Calculated properties

* 2H-NbSe2 (P63/mmc), +1.5% uniaxial strain along [1-100]: PBEsol+DMFT calculated E_gap 0.0 eV; vs lab value: unstrained NbSe2 (2H, P63/mmc): band gap = 0 eV (a metal, no gap)
* orpiment (As2S3) (P21/c), +1% biaxial strain in the (010) plane: HSE06+D3(BJ) calculated E_gap 2.8 eV; vs lab value: unstrained As2S3 (monoclinic alpha (orpiment), P21/c): band gap = 2.7 eV (optical absorption)
* PtNbHfS6 (No. 156): HSE06+D3(BJ) calculated E_gap 0.0 eV
* Zn2Sb2O7 (No. 12): QSGW calculated E_gap 5.1 eV
* ordered Hf0.5Ti0.5GeO4 (No. 44): HSE12s calculated E_gap 3.9 eV
* Al3P2As (No. 156), at 4 gigapascals: B3PW91 calculated E_gap 2.4 eV
* ordered In0.75Al0.125Ga0.125Sb (No. 38): hybrid DFT (HSE06) calculated E_gap 0.5 eV
* MoKCsOF5 (No. 44), under biaxial strain of +2% in the (010) plane: BEEF-vdW calculated E_gap 1.3 eV
* Ge6H18F2N2Pd (C2/m): mBEEF calculated E_gap 2.8 eV
* GeSnC (No. 164): DFT (LDA) calculated E_gap 0.0 eV
* GeSi5 (No. 21), under biaxial strain of -1.5% in the (001) plane: DFT (PBEsol) calculated E_gap 0.2 eV
* TiCr2Pt9 (P4/mmm): AM05 calculated E_gap 0.0 eV